InGa$_{5}$AsSb$_{5}$ (P3m1) by GGA-PBEsol → mean atomic volume 28.5 A^3/atom
SrLaGaO$_{4}$ (strontium lanthanum gallate) (I4mm) by RPA@r²SCAN → E$_{f}$ -3.00 eV atom⁻¹
C$_{4}$H$_{8}$N$_{10}$O$_{8}$ (P$\bar{1}$), at p = 6 GPa by rVV10 → computed smallest direct gap 2.481 eV
ZrSn$_{5}$N$_{8}$ (R$\bar{3}$m) by AM05 (remark: doubtful) → directionally averaged hole effective mass (harmonic mean) 0.573 m_0
Hf$_{3}$Sb$_{2}$ (R$\bar{3}$m) by GGA-PBEsol → mean atomic volume 23.3 A^3/atom
CuCrTe$_{2}$ (R$\bar{3}$m), at p = 8 GPa by GGA-PBEsol → average DOS within approximately ±0.2 eV of the Fermi level 0.433 states/eV per atom, average Fermi velocity 4.506 10⁵ m/s, DOS spin polarization near E$_{F}$ -17.68 %, maximum site-projected spin moment 2.173 μB
CdHg2ZnO4 (Cmmm) by r²SCAN → E$_{f}$ -0.75 eV atom⁻¹
PdNi$_{2}$SnIn$_{6}$ (Pm) by SevenNet-0 (machine-learned potential) (remark: doubtful: it relaxed to a cell whose proportions differ from the given one's by over 8%) → E$_{f}$ -0.17 eV atom⁻¹
NpAsTe (P4/nmm) by r²SCAN → mean atomic volume 25.8 A^3/atom
BaSrHf2O6 (Fm-3m) by LDA → computed smallest direct gap 3.593 eV
MoSn$_{2}$S$_{2}$Se$_{4}$ (P3m1) by HSE (remark: doubtful: it includes the strain energy of another functional's geometry) → E$_{f}$ -0.32 eV atom⁻¹
InGa$_{5}$P$_{3}$As$_{3}$ (Pmm2) by r²SCAN → mean atomic volume 22.3 A^3/atom
GaAl$_{2}$BN$_{4}$ (Imm2) by PET-OMat-S (machine-learned potential) (remark: without LO-TO splitting) → highest-frequency Γ mode without LO–TO splitting 1301 cm^-1
Ag$_{2}$C$_{2}$N$_{2}$SeS (Pm) by HSE (remark: doubtful: it includes the strain energy of another functional's geometry) → E$_{f}$ 0.25 eV atom⁻¹
Ba2Ir3O8 (C2/m), -1.2% biaxial strain in the (001) plane by EV93 (remark: doubtful: the average over energy may be far from the value at the Fermi level itself, and can even change the other way) → average DOS within approximately ±0.4 eV of the Fermi level 0.474 states/eV per atom
ScTi2BiO6 (I4mm) by r²SCAN → E$_{f}$ -2.79 eV atom⁻¹
Cd$_{3}$SeTe$_{2}$ (P$\bar{3}$m1) by GGA-PBEsol → average DOS within approximately ±0.2 eV of the Fermi level 0.386 states/eV per atom, Hill shear modulus 24.61 GPa, VRH-averaged elastic modulus E 65.01 GPa, Voigt-Reuss-Hill Poisson ratio ν$_{VRH}$ 0.321, longitudinal acoustic velocity (polycrystalline average) 3.580 km/s, S-wave velocity of the polycrystalline material 1.838 km/s
Mn$_{3}$Pt$_{5}$ (P2/m), +0.5% isotropic strain within the (001) plane by GGA-PBEsol → lattice constant a 5.450 angstrom, unit cell dimension b 3.877 angstrom, lattice constant c 5.417 angstrom, volumetric mass density 16.54 g/cm³, mean nearest-neighbor separation 2.675 angstrom, minimum first-shell distance around Mn 2.649 angstrom
Rh$_{5}$NiCu$_{4}$ (P3m1) by SevenNet-0 (machine-learned potential) → K$_{0}$ 197 GPa
MgCd2ZnTe4 (P3m1) by mTASK → computed smallest direct gap 2.353 eV
FeIn3 (P42/mnm) by GGA-PBEsol → mean atomic volume 20.3 A^3/atom
RhCo$_{3}$Ag$_{3}$Cu (P$\bar{4}$m2) by r²SCAN (remark: doubtful: it relaxed to a cell whose proportions differ from the given one's by over 8%) → magnetization M 0.83 μ_B/atom
Sb6SeS5 (P1), at 2 GPa by r²SCAN+rVV10 → computed E$_{g}$ 0.00 eV
RbMnBi (P4/nmm) by HSE → computed smallest direct gap 1.147 eV, maximum site-projected spin moment 4.401 μB [measured: ordered moment = 4.24 μB (powder, for Mn, 4.2 K, neutron diffraction)]
ScW5 (C2/m) by HSE → mean atomic volume 16.4 A^3/atom
Sc$_{4}$AgGa$_{2}$In (R$\bar{3}$m), at p = 8 GPa by r²SCAN → mean atomic volume 18.5 A^3/atom
ScIn$_{2}$AlGaN$_{5}$ (Cm) by Hartree-Fock → computed smallest direct gap 9.293 eV
Mg$_{5}$FeNi$_{2}$O$_{8}$ (P4/mmm) by r²SCAN (remark: not the ground state) → elastic modulus C$_{13}$ 111.2 GPa, elastic modulus C$_{33}$ 339.0 GPa, elastic modulus C$_{44}$ 107.5 GPa, maximum site-projected spin moment 3.644 μB, Voigt-Reuss-Hill Poisson ratio ν$_{VRH}$ 0.254, longitudinal acoustic velocity (polycrystalline average) 8.306 km/s
ZrScTi$_{2}$Ni$_{8}$In$_{4}$ (I4/mmm) by PET-OMat-S (machine-learned potential) → Hill shear modulus 48.14 GPa, VRH-averaged elastic modulus E 129.2 GPa, elastic modulus C$_{11}$ 171.4 GPa, elastic modulus C$_{12}$ 118.7 GPa, elastic modulus C$_{13}$ 117.7 GPa, elastic modulus C$_{33}$ 170.4 GPa
CrSn2TaO8 (Immm) by GGA-PBEsol → E$_{f}$ -2.08 eV atom⁻¹
CaCu$_{2}$S$_{2}$ (P$\bar{3}$m1) by SevenNet-0 (machine-learned potential) → mean atomic volume 17.3 A^3/atom
Pb$_{4}$H$_{6}$Cl$_{10}$Si$_{4}$ (P$\bar{1}$), uniaxial strain ε = -1.2% along [100] by LDA (remark: doubtful) → directionally averaged hole effective mass (harmonic mean) 4.635 m_0